{"compound": "CuSe2NbO7", "space_group": "Cmcm", "method": "vdW-DF-cx", "energy of formation [eV per atom]": -1.21}
{"compound": "FePtNi2", "space_group": "No. 25", "method": "SevenNet-l3i5 (machine-learned potential)", "energy of formation [eV per atom]": -0.12}
{"compound": "Cd2SeTe", "space_group": "Cm", "method": "DFT (PBEsol)", "energy of formation [eV per atom]": -0.45}
{"compound": "Ni4MnFe3", "space_group": "No. 139", "method": "DFT (PBEsol)", "remark": "doubtful: it includes the strain energy of another functional's geometry", "energy of formation [eV per atom]": 0.01}
{"compound": "PbCd2SSe2", "space_group": "No. 164", "method": "DFT (PBE)", "energy of formation [eV per atom]": -0.51}
{"compound": "Na2Nb2O3S3", "space_group": "R3", "method": "r²SCAN+D3(BJ)", "remark": "doubtful: it includes the strain energy of another functional's geometry", "energy of formation [eV per atom]": -1.80}
{"compound": "pyrite-type PtSb2", "space_group": "Pa-3", "method": "SevenNet-l3i5 (machine-learned potential)", "energy of formation [eV per atom]": -0.49, "experiment": "formation enthalpy = -159.6 kJ/mol (powder, high-temperature direct synthesis calorimetry)"}
{"compound": "PtGeSTe", "space_group": "R3m", "method": "DFT (PBEsol)", "energy of formation [eV per atom]": -0.10}
{"compound": "AuCuO", "space_group": "No. 67", "method": "DFT (PBE)", "energy of formation [eV per atom]": -0.12}
{"compound": "ordered Ge1.5Si1.5N4", "space_group": "No. 146", "method": "DFT (LDA)", "energy of formation [eV per atom]": -0.79}
{"compound": "PbCdTe2", "space_group": "P3m1", "method": "revPBE", "remark": "doubtful: it includes the strain energy of another functional's geometry", "energy of formation [eV per atom]": -0.38}
{"compound": "GeTi2O6", "space_group": "C2", "method": "MACE-MPA-0+D3(BJ) (machine-learned potential)", "energy of formation [eV per atom]": -2.68}
{"compound": "Pd3Ni4", "space_group": "R-3m", "system": "spins ferromagnetic", "method": "DFT (PBEsol)", "energy of formation [eV per atom]": 0.07}
{"compound": "ScIn2GaO6", "space_group": "No. 146", "method": "TPSS", "remark": "doubtful: it includes the strain energy of another functional's geometry", "energy of formation [eV per atom]": -2.16}
{"compound": "CuMgS2", "space_group": "No. 115", "method": "PET-OMat-S (machine-learned potential)", "energy of formation [eV per atom]": -0.70}
{"compound": "TiGeO4", "space_group": "No. 65", "method": "SevenNet-0 (machine-learned potential)", "energy of formation [eV per atom]": -2.36}
{"compound": "CuAlTi2O6", "space_group": "No. 146", "method": "MACE-MPA-0 (machine-learned potential)", "energy of formation [eV per atom]": -2.69}
{"compound": "BaFeF4", "space_group": "No. 36", "system": "ferromagnetic configuration", "method": "WC", "energy of formation [eV per atom]": -3.01}
{"compound": "tetragonal PTO", "space_group": "No. 99", "method": "MACE-MPA-0 (machine-learned potential)", "energy of formation [eV per atom]": -2.48, "experiment": "formation enthalpy = -286.5 kcal/mol (distorted CaTiO3 type, 298 K)"}
{"compound": "PtHgSeTe", "space_group": "No. 123", "method": "PET-OMAD-S (machine-learned potential)", "energy of formation [eV per atom]": -0.02}
{"compound": "TaSiC2", "space_group": "No. 156", "method": "PET-MAD-S 1.6 (machine-learned potential)", "energy of formation [eV per atom]": -0.04}
{"compound": "Ir3CdN", "space_group": "No. 221", "method": "DFT (PBE)", "energy of formation [eV per atom]": 0.55}
{"compound": "NbMoS2Se2", "space_group": "No. 156", "method": "PBE+D3(BJ)", "energy of formation [eV per atom]": -0.91}
{"compound": "LaAuCdCu", "space_group": "F-43m", "method": "DFT (PBEsol)", "energy of formation [eV per atom]": -0.37}